{"formula": "Co₂MnSn", "sg": "Fm3̄m, no. 225", "observed": "volume = 13.57 Å³/atom (diffraction)", "xc": "BLYP", "mean atomic volume [A^3/atom]": 14.1}